DFT results

Within r2SCAN, the scandium rhodium germanide ScRhGe in P-62m, hexagonal is found to have a mean atomic volume of 16.4 Å³ per atom. the sodium chromium oxide Na4CrO5 in I4, tetragonal was studied in r²SCAN+U, where its mean atomic volume equals 11.9 Å³ per atom. ScIn3Al8Sb12 in P1 was studied in HSEsol, where its mean atomic volume equals 30.4 Å³ per atom. Within r²SCAN+rVV10, As7CuIn32P24 in Cmm2, orthorhombic is found to have a mean atomic volume of 26.0 Å³ per atom. Within r2SCAN, the chromium manganese aluminum boride CrMn2AlB4 in Pmmm, orthorhombic (without spin polarization) is found to have a mean atomic volume of 8.3 Å³ per atom. the Ca-Y compound CaY5 in Cm, monoclinic was studied in LDA, where its mean atomic volume equals 30.7 Å³ per atom. Within r2SCAN, the Li-Mg-Zr compound LiMgZr in P4/nmm, tetragonal is found to have a mean atomic volume of 21.8 Å³ per atom. Within r2SCAN, the Zr-Ir-Zn compound Zr2IrZn in Fm-3m, cubic is found to have a mean atomic volume of 18.1 Å³ per atom. Within r²SCAN0, rock salt magnesium oxide is found to have a mean atomic volume of 9.1 Å³ per atom. When it is measured, the volume is 9.34 Å³/atom (296 K, diffraction). Within optB86b-vdW, AsGeTe2Zr2 in P-4m2, tetragonal is found to have a mean atomic volume of 23.2 Å³ per atom. Within r2SCAN, the hafnium molybdenum carbide Hf16Mo16C31 in R3m, rhombohedral (without spin polarization) is found to have a mean atomic volume of 11.6 Å³ per atom. the lutetium hafnium nitride Lu4HfN5 in I4/mmm, tetragonal was studied in r2SCAN, where its mean atomic volume equals 12.8 Å³ per atom. Bi2BrTe in R-3m, rhombohedral was studied in r²SCAN+rVV10, where its mean atomic volume equals 35.3 Å³ per atom. Within r2SCAN, the Mn-Pt compound MnPt7 in Fm-3m, cubic is found to have a mean atomic volume of 15.2 Å³ per atom. Within r2SCAN, SrLa2Al2O7 in Cmcm is found to have a mean atomic volume of 11.9 Å³ per atom. Within r2SCAN, the yttrium gallium oxide Y3GaO6 in Ia-3, cubic is found to have a mean atomic volume of 13.6 Å³ per atom. Within HSE06+D3, Ba2Bi2O2Te3 in C2/m, monoclinic is found to have a mean atomic volume of 28.4 Å³ per atom. Within r²SCAN+rVV10, the magnesium zinc selenide MgZn2Se3 in Cc, monoclinic is found to have a mean atomic volume of 23.6 Å³ per atom. the bismuth hafnium tin oxide Bi16HfSn15O56 in R-3, rhombohedral was studied in r2SCAN, where its mean atomic volume equals 13.9 Å³ per atom. the magnesium niobium oxide Mg3Nb6O11 in P-3m1, trigonal was studied in HSE06, where its mean atomic volume equals 11.7 Å³ per atom. In experiments on it, the volume is 11.80 Å³/atom (diffraction). Within r2SCAN, the iron gallium boride Fe3GaB in C2/m, monoclinic is found to have a mean atomic volume of 11.0 Å³ per atom. Fe8Al2Si in C2/m was studied in r2SCAN, where its mean atomic volume equals 12.0 Å³ per atom. Within r2SCAN, the Li-Ir-Zn compound LiIr2Zn4 in I4/mmm, tetragonal is found to have a mean atomic volume of 14.7 Å³ per atom. ordered Mg0.8Zn0.2Se in P21, monoclinic was studied in r2SCAN, where its mean atomic volume equals 25.6 Å³ per atom.